Computed values

HfGeO4 (space group Cmmm)
functional: PBEsol
orientationally averaged effective hole mass (harmonic average): 1.650 m0

TaKO3 (space group Pm-3m)
functional: PBE
lattice constant a: 4.019 Å
density: 6.855 g cm⁻³
average nearest-neighbor distance: 2.176 Å
observed: a = 3.989 Å (perovskite, cubic or pseudocubic cell), density 7.012 g/cm³ (cubic perovskite)

ordered Sc0.25Ga0.25Al0.5N (space group Pm)
functional: r²SCAN
static dielectric constant κ: 10.0

Li2HfTa (space group Pmm2)
functional: PBE
near-Fermi-level density of states (DOS, window half-width ≈ 0.2 eV): 0.658 states/eV per atom
Fermi velocity averaged over the Fermi surface: 4.367 10⁵ m/s

NiCu (space group P-6m2)
functional: RPBE
remark: doubtful: it includes the strain energy of another functional's geometry
total energy with respect to the CuPt structure type: 13.35 meV/atom

ordered Sn0.5Ge0.5 (space group P6_3mc), +0.8% [11-20] uniaxial strain
functional: PBE
lowest q = 0 optical phonon frequency ν_opt (minus sign if imaginary): 37.63 1/cm

TaPb2ScO6 (space group Amm2), +2.4% equibiaxial strain in (010)
functional: SevenNet-l3i5 (machine-learned potential)
lowest q = 0 optical phonon frequency ν_opt (minus sign if imaginary): 44.37 1/cm

In3Ga2P5 (space group I-4m2), +2.4% uniaxial strain along [100]
functional: PBE
orientationally averaged effective hole mass (harmonic average): 0.143 m0
energy difference ΔE with respect to the unstrained lattice: 3.963 meV/atom
uniaxial stress σ (positive in tension): 2.215 GPa

HfSiO4 (space group F-43m)
functional: PBE
E_form: -2.97 eV atom⁻¹
observed: HfSiO4 (I41/amd): formation enthalpy -2050 kJ/mol (powder, 298 K, drop solution calorimetry)

TiLuO2S (space group P4/mmm), fixed PrTiO2S cell
functional: PBE
near-Fermi-level density of states (DOS, window half-width ≈ 0.2 eV): 0.384 states/eV per atom

ordered CdS0.5Se0.5 (space group Cm), shear strain of +3% between the [100] and [010] directions
functional: LDA
electron effective mass: 0.07 m0

VMo2WS8 (space group P3m1), +1.5% equibiaxial strain in (0001)
functional: PBE+D3(BJ)
near-Fermi-level density of states (DOS, window half-width ≈ 0.4 eV): 0.156 states/eV per atom
spin polarization ratio near the Fermi energy: -25.15 %
highest spin moment of any atom: 0.728 μ_B
energy difference ΔE with respect to the unstrained lattice: 6.245 meV/atom
average in-plane stress (σ_xx + σ_yy)/2 (tensile > 0): 3.934 GPa